First-principles data

At the DFT-r2SCAN level, anti-rutile NTi₂ shows a formation energy of -1.46 eV/atom. When NTi2 (P42/mnm) is measured, the formation enthalpy is -397.4 kJ/mol (handbook value quoted as experimental).
According to DFT-r2SCAN, the (010) surface of CrB-type ScSi in Cmcm (remark: on (010), next to Sc) has an energy of NH3's fragments side by side in r2SCAN of -1.17 eV.
According to DFT-r2SCAN, sulfur in an interstitial position (Sᵢ) in hexagonal rhodium boride (Rh₇B₃) in P6₃mc has a change of the cell's net moment with one S atom added of 0.00 μB.
At the r²SCAN+rVV10 level, CuGaSnS4 in P4122 shows a shear modulus of 40 GPa and a Young's modulus of 104 GPa.
At the r²SCAN+rVV10 level, orthorhombic strontium bismuth oxide (Sr₃Bi₂O) in Pbam shows a density of 6.33 g/cm³, an energy above competing phases of 73 meV/atom and a cohesive energy of 3.91 eV/atom.
According to DFT-r2SCAN, tetragonal LaLi₈Mg₄₈O₆₄Sc₇ in I4/mmm has a volume of 9.5 Å³/atom.
At the the study of a defect (r²SCAN, against HSE06's band edges, with one trapped carrier's self-interaction removed) level, interstitial Na in Mg3HgS4 in P-43m shows a defect's formation energy in mid-gap, under the growth that favours it of 0.94 eV and an interstitial's formation energy in mid-gap, from its element of -0.90 eV.
At the r²SCAN+rVV10 level, Ba11Sb10 in Immm shows a net magnetic moment of 0.00 μB/atom.